Mo2IrB2 (Pnnm): theory against experiment

Volume
- measured: 11.20 Å³/atom (diffraction)
- calculated, GGA-PBEsol: 11.05 Å³/atom
- calculated, GGA-PBE: 11.33 Å³/atom
- calculated, r²SCAN: 11.19 Å³/atom
- calculated, revTPSS: 11.08 Å³/atom